* orthorhombic LuHSe2 (Cmc21): HSE06 calculated direct band gap 2.89 eV
* γ-MnS (P63mc): HSE06 calculated direct band gap 3.99 eV
* trigonal Mg2TlLiTe3 (P3m1): r2SCAN+rVV10 calculated direct band gap 2.48 eV
* rhombohedral SnKCl3 (R-3): HSE06 calculated direct band gap 4.45 eV
* PdP2 (R-3): r2SCAN calculated direct band gap 0.31 eV
* trigonal KNaCa2C2O6F2 (P-3m1): HSE06 calculated direct band gap 5.74 eV, crystallographic density Dx 2.28 g cm⁻³, E_compound − E_competing phases 121 meV per atom
* Hg3Se2Br2 (P-4m2): HSE06 calculated direct band gap 0.82 eV [observed: Hg3Se2Br2 (C2/m): band gap = 2.22 eV (direct)]
* cation-ordered rocksalt NbLi3O4: PBE0 calculated direct band gap 6.41 eV, crystallographic density Dx 4.00 g cm⁻³
* rhombohedral MoWO6 (R3): r2SCAN+rVV10 calculated direct band gap 2.83 eV
* triclinic LaBr4O4Cl (P1): HSE06 calculated direct band gap 2.36 eV
* triclinic V2KCsS6 (P1): HSE06 calculated direct band gap 1.66 eV
* orthorhombic MoLiSbO6 (Pbcn): HSE06 calculated direct band gap 3.09 eV
* tetragonal LuPO4 (I-42m): r2SCAN calculated direct band gap 6.00 eV [observed: LuPO4 (I41/amd): optical gap = 8.6 eV (host exciton creation energy)]
* monoclinic BeKBO3 (Cc): r2SCAN+rVV10 calculated direct band gap 4.71 eV
* triclinic CaGe2O5: HSE06 calculated direct band gap 4.66 eV
* tetragonal InCsTe2 (I-4m2): HSE06 calculated direct band gap 1.57 eV
* orthorhombic Cs2GeBrCl3 (Imm2): HSE06 calculated direct band gap 1.99 eV
* cristobalite-type GeO2 (P41212): HSE06 calculated direct band gap 5.45 eV [observed: GeO2 (rutile, P42/mnm): optical gap = 5.35 eV (direct-allowed transition)]
* RbGeH3 (R3m): HSE06 calculated direct band gap 2.79 eV
* SnBrF (Cmcm): HSE06 calculated direct band gap 2.79 eV
* trigonal GaCd2YS4 (P-3m1): HSE06 calculated direct band gap 1.98 eV, crystallographic density Dx 4.28 g cm⁻³, E_compound − E_competing phases 108 meV per atom
* tetragonal PdK2I4 (P4/mmm): HSE06 calculated direct band gap 2.02 eV
* monoclinic NbIrO2Cl4 (C2/m): HSE06 calculated direct band gap 1.95 eV
* tetragonal FeCsI4 (I-4): HSE06 calculated direct band gap 2.50 eV
* vacancy-ordered double perovskite SnRb2Br6: HSE06 calculated direct band gap 2.35 eV
* rocksalt RbBr: HSE06 calculated direct band gap 5.53 eV [observed: band gap = 7.4 eV (rocksalt)]
* Hg2CdBr6 (C222): HSE06 calculated direct band gap 2.77 eV
* cubic BiTlNa2 (Fm-3m): HSE06 calculated direct band gap 0.46 eV
* monoclinic In2C3N6 (C2/m): HSE06 calculated direct band gap 3.68 eV
* MgOsH8 (I-42m): HSE06 calculated direct band gap 3.70 eV
* PbHfO3 (R3m): HSE06 calculated direct band gap 4.13 eV [observed: PbHfO3 (perovskite, Pbam): band gap = 3.4 eV (optical measurement)]
* double perovskite NbDySr2O6: HSE06 (remark: 4f levels left out) calculated direct band gap 4.92 eV